First-principles data

In the lab, GeBi2Te4 (R-3m) shows a band gap of 0.2 eV. We ran DSH on rhombohedral GeBi2Te4 (space group R-3m, rhombohedral) and found that its calculated smallest valence-to-conduction band gap at the same k-point is 0.908 eV.
When rhombohedral CS2 (space group R-3m, rhombohedral) is calculated with HSE06+D3, the calculated smallest valence-to-conduction band gap at the same k-point is 4.272 eV, the m_h* (harmonic average over directions) is 1.301 m0, the modulus of rigidity (Hill average) is 1.47 GPa, the modulus of elasticity (Hill average) is 3.94 GPa, the C11 is 5.75 GPa and the C12 is 3.89 GPa.
When cubic Rb2PdH6 (space group Fm-3m, cubic) ((001)-plane biaxial strain: +0.5%) is calculated with DFT (PBEsol), the calculated smallest valence-to-conduction band gap at the same k-point is 3.409 eV.
When antiperovskite Li3SeH ((111)-plane biaxial strain: +1%) is calculated with r2SCAN meta-GGA, the calculated smallest valence-to-conduction band gap at the same k-point is 4.783 eV.
We ran SCAN+rVV10 on monoclinic BiPSe3 (space group P2_1/m, monoclinic) (lattice fixed to that of BiAsSe3) and found that its calculated smallest valence-to-conduction band gap at the same k-point is 0.628 eV.
When monoclinic HfSn2S2Se4 (space group Cm, monoclinic) (uniaxially strained by +1.6% along [010]) is calculated with r²SCAN+D3(BJ), the calculated smallest valence-to-conduction band gap at the same k-point is 1.074 eV.
We ran M05-2X on tetragonal Pb2ZrTiN4 (space group P4mm, tetragonal) and found that its calculated smallest valence-to-conduction band gap at the same k-point is 3.666 eV.
When ZrSn2S3Se3 (space group Cm) is calculated with rev-vdW-DF2, the calculated smallest valence-to-conduction band gap at the same k-point is 0.435 eV.
When rhombohedral Co4P4Se3S (space group R3, rhombohedral) ((11-20)-plane biaxial strain: +2%) is calculated with TM, the calculated smallest valence-to-conduction band gap at the same k-point is 1.177 eV.
When triclinic SnGe2C3Si2 (space group P1, triclinic) ((001)-plane biaxial strain: +1.2%) is calculated with r2SCAN meta-GGA, the calculated smallest valence-to-conduction band gap at the same k-point is 0.208 eV.
When orthorhombic Ca2PtO4 (space group Cmmm, orthorhombic) is calculated with WC, the calculated smallest valence-to-conduction band gap at the same k-point is 1.595 eV.
When rhombohedral LiYbSe2 (space group R-3m, rhombohedral) is calculated with HSE06 hybrid DFT (remark: 4f levels left out), the calculated smallest valence-to-conduction band gap at the same k-point is 3.874 eV, the m_h* (harmonic average over directions) is 0.628 m0, the modulus of rigidity (Hill average) is 29.09 GPa, the modulus of elasticity (Hill average) is 72.10 GPa, the C11 is 107.0 GPa and the C12 is 27.72 GPa.
We ran r2SCAN meta-GGA on triclinic SrSbS4 (space group P-1, triclinic) and found that its calculated smallest valence-to-conduction band gap at the same k-point is 1.106 eV.
We ran r2SCAN meta-GGA on orthorhombic ZnSiN2 (space group Pna2_1, orthorhombic) and found that its calculated smallest valence-to-conduction band gap at the same k-point is 4.193 eV.
We ran mBJ on rhombohedral Na5H4F (space group R-3m, rhombohedral) ((0001)-plane biaxial strain: -1%) and found that its calculated smallest valence-to-conduction band gap at the same k-point is 7.698 eV.
When triclinic Mg10N4SeS3 (space group P1, triclinic) is calculated with TM, the calculated smallest valence-to-conduction band gap at the same k-point is 1.444 eV.
Experimentally, unstrained CdZnSe2 (alloy, F-43m) has a band gap of 2.1 eV (experimental value quoted from Adachi's 2009 compilation). When trigonal CdZnSe2 (space group P3m1, trigonal) (lattice fixed to that of CdZnS2) is calculated with DFT (PBEsol), the calculated smallest valence-to-conduction band gap at the same k-point is 0.957 eV.
We ran r2SCAN meta-GGA on tetragonal SnGeSi6 (space group I-4, tetragonal) ((100)-plane biaxial strain: -1.2%) and found that its calculated smallest valence-to-conduction band gap at the same k-point is 0.634 eV.
When trigonal Hg2Zn6S7Se (space group P3m1, trigonal) is calculated with WC, the calculated smallest valence-to-conduction band gap at the same k-point is 0.828 eV.
We ran HSE06 hybrid DFT on MgZnSSe (space group Pm) and found that its calculated smallest valence-to-conduction band gap at the same k-point is 3.159 eV.
We ran HSE06+D3(BJ) on trigonal Hf3S5Te (space group P31m, trigonal) and found that its calculated smallest valence-to-conduction band gap at the same k-point is 1.991 eV.
We ran B3LYP on orthorhombic Nb2MoO8 (space group Cmm2, orthorhombic) (lattice fixed to that of V2MoO8) and found that its calculated smallest valence-to-conduction band gap at the same k-point is 3.526 eV.
When triclinic C10H5Cl2NO2 (space group P-1, triclinic) (1 GPa) is calculated with r²SCAN-L, the calculated smallest valence-to-conduction band gap at the same k-point is 2.889 eV.
When tetragonal CuGa2PS2 (space group I-4m2, tetragonal) (+4.5% [001] uniaxial strain, lateral dimensions fixed) is calculated with AM05, the calculated smallest valence-to-conduction band gap at the same k-point is 0.397 eV.
When CdMgSeTe (space group R3m) is calculated with PBE0, the calculated smallest valence-to-conduction band gap at the same k-point is 2.460 eV.
When pyrite-type SiN2 ((001)-plane biaxial strain: -2.4%) is calculated with optB86b-vdW, the calculated smallest valence-to-conduction band gap at the same k-point is 5.848 eV.
When tetragonal Ba4CdO5 (space group I4/m, tetragonal) is calculated with HSE06 hybrid DFT, the calculated smallest valence-to-conduction band gap at the same k-point is 3.481 eV.
We ran DFT-LDA on Cd3SnTe3S (space group Cm) (on the lattice of Pb3SnTe3S) and found that its calculated smallest valence-to-conduction band gap at the same k-point is 0.462 eV.
When monoclinic Ba2Mg2Sb3 (space group C2/m, monoclinic) (uniaxially strained by +1% along [001]) is calculated with HSE12s, the calculated smallest valence-to-conduction band gap at the same k-point is 0.710 eV.
We ran GLLB-SC on wolframite InNbO4 ((001)-plane biaxial strain: -2%) and found that its calculated smallest valence-to-conduction band gap at the same k-point is 6.022 eV.
When cubic AgTaO3 (space group Pm-3m, cubic) is calculated with DFT-LDA, the calculated smallest valence-to-conduction band gap at the same k-point is 2.113 eV.
When In4Al2P5As (space group P3m1) is calculated with PBEsol0, the calculated smallest valence-to-conduction band gap at the same k-point is 2.156 eV.